DFT results

Calculations on a nanosheet of SnSiTe with r2SCAN yield a density of states within about 0.4 eV of the Fermi level of 0.395 states/eV per atom.
Calculations on a neutral S vacancy (next to 6 Cd) in PbCd4S5 in C2/m (30-atom cell) with r²SCAN+rVV10 yield a calculated widest gap near the Fermi level of 0.739 eV and a calculated gap between filled and empty levels of 0.739 eV.
With PBEsol, we obtain for a (001) slab of TaC (about 11 Å thick) a density of states within about 0.2 eV of the Fermi level of 0.353 states/eV per atom.
With PBEsol, we obtain for ordered MgSe0.4Te0.6 in C2/m a calculated smallest direct gap of 0.888 eV.
With LDA, we obtain for a Se-on-Sb substitution (SeSb) in InGaSbAs in P3m1 (25% Se) a lattice constant a of 4.246 Å, a lattice constant c of 7.003 Å, a mean distance from the doped site to its 4 nearest neighbours of 2.675 Å and a change in volume per atom of -1.525 %.
Calculations on RuCoAl2 in P4/mmm with PBEsol yield a lattice constant a of 2.911 Å and a lattice constant c of 5.802 Å.
Calculations on a nanosheet of SbBr3 in R-3 (3 layers) with r²SCAN+D3(BJ) yield a mean distance to the nearest neighbour of 2.611 Å, a height between the outermost atoms of 16.08 Å and a mean spacing of the layers of 6.406 Å.
With PBEsol, we obtain for a neutral Mo-on-Se antisite (site 3 of 3) in Mo4SSe3Te4 in P3m1 (48-atom cell, from the pure elements) (remark: doubtful: it includes the strain energy of another functional's geometry) a defect formation energy of 5.22 eV.
With GLLB-SC, we obtain for CdZn5TeS2Se3 in Cm a hole mass (harmonic mean over directions) of 0.336 m_e.
Calculations on Hf2SnGeO8 in Immm with PBE yield a mean electronic relative permittivity of 4.621 and a long-wavelength refractive index (mean over directions) of 2.150.
Calculations on neutral O at an interstitial site (O_i) in AlCl3 in C2/m (under -1.5% of biaxial strain in the (001) plane, 32-atom cell, Al-rich) with MACE-MPA-0+D3(BJ) (machine-learned potential) yield a defect formation energy of -0.06 eV.
Calculations on Bi2Sb2Se3S3 in Cm with PBE+D3(BJ) yield a lattice constant a of 6.955 Å, a lattice constant b of 4.010 Å, a lattice constant c of 18.71 Å, a density of 6.378 g/cm³, a mean distance to the nearest neighbour of 2.783 Å and a mean distance from S to its 3 nearest neighbours of 2.703 Å.
Calculations on Fe2PdPt5 in Fmmm with PBE yield a mean distance from Pt to its 12 nearest neighbours of 2.762 Å.
Calculations on the (010) surface of TaNbAl6 in C2/m (7.7 Å film) with PBEsol yield a mean distance to the nearest neighbour of 2.686 Å, a distance between the film's outermost nuclei of 5.780 Å and a shortest distance between two atoms of 2.654 Å.
With PBE+D3(BJ), we obtain for the (110) β′-CuZn surface (8.2 Å film) a work function of 4.61 eV.
With LDA, we obtain for Al substituting for Sn (site 2 of 2) in Sn2Si3Ge5 in Cm (1 in 6) a calculated gap between filled and empty levels of 0.000 eV.
With PET-MAD-S 1.6 (machine-learned potential), we obtain for SnSTe in P3m1 (remark: doubtful: it includes the strain energy of another functional's geometry) an energy of formation of -0.22 eV/atom.
With TPSS, we obtain for SrAlGe in P-6m2 a density of states within about 0.4 eV of the Fermi level of 0.405 states/eV per atom.
With r²SCAN+D3(BJ), we obtain for Sb2SSeTe in Pm (remark: doubtful: it includes the strain energy of another functional's geometry) an energy of formation of -0.20 eV/atom.
Calculations on a neutral missing Sb atom (VSb) in GaAlPSb in Pmm2 (32-atom cell) with PBE yield a mean outward shift of the defect site's first shell of neighbours of -0.447 Å and a largest shift of a host atom of 0.669 Å.
With PBEsol, we obtain for a (110) slab of CdTe (about 12 Å thick, with Se for the outermost Te) an ionization energy of 5.43 eV.
Calculations on a neutral Al-on-As antisite (next to 4 Ga) in Ga2AlAs2Sb in P3m1 (24-atom cell, from the pure elements) with PBEsol+D3(BJ) (remark: doubtful: it includes the strain energy of another functional's geometry) yield a defect formation energy of 1.99 eV.
Calculations on the (0001) surface of alpha-quartz GeO2 in P3221 (5.8 Å film) with LDA yield an electron affinity of 6.33 eV.
Experiment gives InBr (Cmcm) a band gap of 2.13 eV (an indirect exciton gap, at 2 K, by wavelength-modulated absorption, on a single crystal). With rev-vdW-DF2, we obtain for InBr in Cmcm a calculated band gap of 1.12 eV.